Al3PAsSb (P3m1), at 8 GPa by PBE (remark: doubtful: the gap is so narrow that the bands may be inverted) => mean electron mass 0.32 m_e
Ti (Fm-3m) by PBEsol => elastic constant C44 57.83 GPa, Poisson's ratio (Hill average) 0.353, longitudinal speed of sound in a polycrystal 5.854 km/s, transverse speed of sound in a polycrystal 2.789 km/s, elastic Debye temperature 366.2 K; vs experiment: Ti (P63/mmc): longitudinal speed of sound 6.1 km/s (isotropic); Ti (hcp, P63/mmc): Poisson's ratio 0.321; Ti (phase not stated): transverse speed of sound 3125 m/s (polycrystal, 293 K, isotropic, unbounded solid); Ti (α, P63/mmc): Debye temperature 420 K (calorimetric)
GeSi3O8 (C2/m), -1% uniaxial strain along [001] by PBEsol => volume 8 Å³/atom
Cu (Fm-3m) by LDA => volume 11 Å³/atom; vs experiment: volume 11.81 Å³/atom (diffraction)
TiO2 (Pnma) by PET-OMAD-S (machine-learned potential) => shear modulus (Hill average) 25.47 GPa, Young's modulus (Hill average) 61.02 GPa, Poisson's ratio (Hill average) 0.198, longitudinal speed of sound in a polycrystal 5.024 km/s, transverse speed of sound in a polycrystal 3.083 km/s, elastic Debye temperature 398.0 K; vs experiment: TiO2 (P42/mnm): longitudinal speed of sound 9.26 km/s (Voigt-Reuss-Hill average of measured elastic constants); TiO2 (phase not stated): shear modulus 115 GPa, Young's modulus 280 GPa (typical, dense ceramic), Debye temperature 760 K (calorimetric, low-temperature limit); TiO2 (rutile, P42/mnm): Poisson's ratio 0.27 (ceramic, fully dense), transverse speed of sound 5.15 km/s (polycrystal)
intermetallic Co10Pd5Ni (Pm), -1% uniaxial strain along [001] by SevenNet-0 (machine-learned potential) => energy relative to the unstrained cell 0.811 meV/atom, uniaxial stress, positive in tension -2.073 GPa
sodium cadmium iodide Na6CdI8 (Fm-3m) by PET-OMAD-S (machine-learned potential) => shear modulus (Hill average) 9.29 GPa, Young's modulus (Hill average) 22.33 GPa, elastic constant C11 29.86 GPa, elastic constant C12 3.81 GPa, elastic constant C44 7.38 GPa, Poisson's ratio (Hill average) 0.202
δ-WN (P-6m2), +2.4% biaxial strain in the (0001) plane, other dimensions held by PET-MAD-S 1.6 (machine-learned potential) => energy relative to the unstrained cell 25.17 meV/atom, mean in-plane stress, positive in tension 15.47 GPa
tungsten titanium oxide WTiO4 (Cmmm), +1% uniaxial strain along [001] by PBEsol => longest distance from Ti to its first shell of neighbours 1.995 Å, mean transverse strain -0.301 %
Al3PAs2 (I-4m2), +1.2% uniaxial strain along [001] by SCAN => calculated band gap 1.7 eV
iridium cobalt silicide IrCoSi2 (P21), +1% biaxial strain in the (001) plane, other dimensions held by MACE-MPA-0 (machine-learned potential) => energy relative to the unstrained cell 4.251 meV/atom, mean in-plane stress, positive in tension 5.421 GPa
scandium zinc indium oxide ScZnInO4 (R3m) by r²SCAN+rVV10 => energy of formation -2.5 eV/atom
Sn3SiO8 (P2/m), at 20 GPa by HSE06@PBE => calculated smallest direct gap 4.376 eV
L21 MnCo2Si by LDA => largest spin moment on one atom 2.841 μB; vs experiment: ordered moment 3.57 μB (Heusler, for Mn)
hafnium cobalt nickel silicide HfCoNiSi2 (I-4m2), -1% uniaxial strain along [110] by PBEsol => mean transverse strain 0.254 %
Bi4P3Cl3 (Cm) by PBE => energy of formation -0.2 eV/atom